{"compound": "Cs2Zn3N2S", "space_group": "P6/mmm", "method": "DFT (PBE)", "average volume per atom [Å3/atom]": 31}
{"compound": "Cu1 H3 K1", "space_group": "I4/mcm, No. 140", "system": "-1.5% biaxial strain in the (001) plane", "method": "PET-OMAD-S (machine-learned potential)", "average volume per atom [Å3/atom]": 11}
{"compound": "Co1 Ni6 Pt7", "space_group": "C2/m, No. 12", "system": "+1.5% uniaxial strain along [001]", "method": "EAM (force field)", "average volume per atom [Å3/atom]": 13}
{"compound": "ordered Zr0.5Ti0.5O2", "space_group": "I-4m2, No. 119", "method": "PET-MAD-S 1.6 (machine-learned potential)", "average volume per atom [Å3/atom]": 13}
{"compound": "Ba2 N2 O12 Si6 Sr1", "space_group": "P3, No. 143", "system": "at 12 GPa", "method": "MACE-MPA-0 (machine-learned potential)", "average volume per atom [Å3/atom]": 12}
{"compound": "Ag1 Al1 Cd2 S4", "space_group": "Pmn21, No. 31", "system": "+3% biaxial strain in the (001) plane", "method": "MACE-MPA-0 (machine-learned potential)", "average volume per atom [Å3/atom]": 25}
{"compound": "15R-carborundum", "method": "GFN1-xTB (tight binding)", "average volume per atom [Å3/atom]": 12, "experiment": "SiC (P3m1): volume 10.35 Å³/atom (diffraction)"}
{"compound": "B2 N1 P1", "space_group": "R3m, No. 160", "system": "Pm order with 50% unlike pairs", "method": "GFN1-xTB (tight binding)", "average volume per atom [Å3/atom]": 9}